{"compound": "orthorhombic HFeSe2", "space_group": "#58", "system": "biaxial ε∥ = +2.4%, (001) plane", "method": "PW91", "magnetic moment per atom [μ_B/atom]": 0.3}
{"compound": "hexagonal RbPb2PBr2", "space_group": "#187", "system": "biaxial ε∥ = -1%, (0001) plane", "method": "GGA-PBE", "lowest zone-center optical phonon frequency (negative if imaginary) [1/cm]": 35.29}
{"compound": "antiperovskite MgCCo3", "system": "spin polarisation off", "method": "r²SCAN", "density of electronic states g(E) within roughly 0.4 eV on either side of the Fermi level [states/eV per atom]": 0.819}
{"compound": "cubic CoTi2O4", "space_group": "#227", "method": "MACE-MPA-0 (machine-learned potential)", "volume per atom [Å³ per atom]": 11}
{"compound": "trigonal SrAlGeH", "space_group": "#156", "method": "r²SCAN", "elastic constant C33 [GPa]": 71.70, "elastic constant C44 [GPa]": 41.95, "polycrystalline Poisson's ratio ν (Hill average)": 0.181, "longitudinal wave velocity of the polycrystalline aggregate [km/s]": 5.271, "transverse elastic wave velocity in the polycrystal [km/s]": 3.288, "θD from elastic constants [K]": 401.3}
{"compound": "PbGe2C", "space_group": "P3m1", "system": "at 2 GPa", "method": "rev-vdW-DF2", "unit-cell edge length a [angstrom]": 3.227, "cell parameter along the c axis [angstrom]": 8.464, "D_calc [g/cm3]": 7.928, "mean distance to the closest neighbouring atom [angstrom]": 2.233, "shortest center-to-vertex distance in the C coordination polyhedron [angstrom]": 1.950, "longest C–X distance (X = first-shell neighbor) [angstrom]": 1.950}
{"compound": "tetragonal Cu6InSn", "space_group": "#123", "system": "biaxial ε∥ = +0.5%, (001) plane", "method": "GGA-PBE", "strain along the (001) plane normal [%]": -0.478}
{"compound": "zinc-blende Si0.5Ge0.5", "method": "GFN1-xTB (tight binding)", "volume per atom [Å³ per atom]": 23}
{"compound": "W", "space_group": "P63/mmc", "method": "GGA-PBEsol", "density of electronic states g(E) within roughly 0.2 eV on either side of the Fermi level [states/eV per atom]": 0.996}
{"compound": "Cu2S", "space_group": "Pn-3m", "method": "PBE+U", "polycrystalline Poisson's ratio ν (Hill average)": 0.470, "longitudinal wave velocity of the polycrystalline aggregate [km/s]": 3.708, "transverse elastic wave velocity in the polycrystal [km/s]": 0.878, "θD from elastic constants [K]": 109.2, "expt.": "Cu2S (phase not stated): Debye temperature = 145 K"}
{"compound": "tetragonal ordered ZnSe0.5S0.5", "space_group": "#115", "system": "biaxial ε∥ = +1%, (001) plane", "method": "GW (G0W0@PBE)", "calculated VBM–CBM gap [eV]": 2.6}
{"compound": "tetragonal Ti2NbW3Al10", "space_group": "#99", "system": "biaxial ε∥ = +3%, (110) plane", "method": "LDA", "density of electronic states g(E) within roughly 0.4 eV on either side of the Fermi level [states/eV per atom]": 0.529, "ΔE vs. the undeformed cell [meV per atom]": 28.05, "average in-plane normal stress (+ tensile, − compressive) [GPa]": 9.560}
{"compound": "CsKMnF4", "space_group": "I4mm", "method": "r²SCAN", "electron effective mass m* [mₑ]": 0.49}
{"compound": "cubic lanthanum dihydride (LaH2)", "space_group": "#225", "system": "same cell size and shape as LuH2", "method": "rev-vdW-DF2", "lowest zone-center optical phonon frequency (negative if imaginary) [1/cm]": 1230}
{"compound": "cubic ordered Ta0.5Nb0.5C", "space_group": "#227", "method": "r²SCAN", "calculated VBM–CBM gap [eV]": 0.0}
{"compound": "tetragonal FePt2Ni", "space_group": "#123", "system": "+3% (110) biaxial strain, out-of-plane dimension fixed", "method": "r²SCAN", "density of electronic states g(E) within roughly 0.2 eV on either side of the Fermi level [states/eV per atom]": 0.583, "spin polarization ratio near the Fermi energy [%]": -47.49, "maximum local spin moment [μB]": 3.519}
{"compound": "Fe2Ni", "space_group": "Fd-3m", "method": "MACE-MPA-0 (machine-learned potential)", "volume per atom [Å³ per atom]": 12}
{"compound": "tetragonal InGa2B2P5", "space_group": "#119", "system": "biaxial ε∥ = +1%, (001) plane", "method": "HSE03", "calculated VBM–CBM gap [eV]": 1.0}
{"compound": "hexagonal ordered Hg0.5Cd0.5S", "space_group": "#186", "system": "+1.5% shear deformation between [0001] and [11-20]", "method": "GGA-PBEsol", "remark": "doubtful: the gap is so narrow that the bands may be crossed or inverted", "calculated minimum direct energy gap [eV]": 0.125}
{"compound": "ZnCl2", "space_group": "R-3m", "method": "rVV10", "remark": "without LO-TO splitting", "highest-frequency Γ mode without LO–TO splitting [1/cm]": 248}
{"compound": "trigonal ordered PbSe0.5Te0.5", "space_group": "#156", "method": "GGA-PBE", "remark": "without LO-TO splitting", "highest-frequency Γ mode without LO–TO splitting [1/cm]": 114}
{"compound": "bcc gold", "method": "GGA-PBEsol", "volume per atom [Å³ per atom]": 17, "expt.": "Au (Fm-3m): volume = 16.96 Å³/atom (diffraction)"}
{"compound": "orthorhombic ordered Hf0.5Ti0.5S2", "space_group": "#65", "system": "biaxial ε∥ = +1.5%, (001) plane", "method": "GGA-PBE", "longest Ti–X distance (X = first-shell neighbor) [angstrom]": 2.560, "strain along the (001) plane normal [%]": -1.100}
{"compound": "orthorhombic Sm3Co6Sn5", "space_group": "#71", "method": "GGA-PBE", "volume per atom [Å³ per atom]": 19}